Computed values

* rubidium tungsten hydride Rb₃WH₇ in Fmm2: r²SCAN volume 16.6 Å³ per atom
* barium gold phosphide Ba₇Au₄P in Cm: r²SCAN volume 40.2 Å³ per atom
* AgOF₂ in C2: r2SCAN+rVV10 volume 16.4 Å³ per atom
* lanthanum rhodium antimonide La₃Rh₄Sb₄ in Immm: r²SCAN volume 23.5 Å³ per atom
* rubidium lithium mercury fluoride RbLiHg₂F₈ in P1̄: r²SCAN volume 16.3 Å³ per atom
* C9H5ClN2OS in P-1: r2SCAN+rVV10 volume 11.7 Å³ per atom; vs measured: volume = 12.66 Å³/atom (diffraction)
* ZrF4 in P42/m: r²SCAN volume 12.1 Å³ per atom; vs measured: volume = 12.04 Å³/atom (293 K, diffraction)
* cesium magnesium rhodium chloride CsMgRhCl₆ in P312: r2SCAN+rVV10 volume 29.3 Å³ per atom
* francium rubidium telluride Fr₃RbTe₂ in P4̄m2: r2SCAN+rVV10 volume 58.5 Å³ per atom
* thallium tin bromide Tl₅Sn₃Br₁₂ in P6̄2m: r2SCAN+rVV10 volume 33.9 Å³ per atom
* Sr-Au-Zn compound Sr₃Au₂Zn₄ in C2/m: r²SCAN volume 25.0 Å³ per atom
* Li6NpO6 in R-3m: r²SCAN volume 11.3 Å³ per atom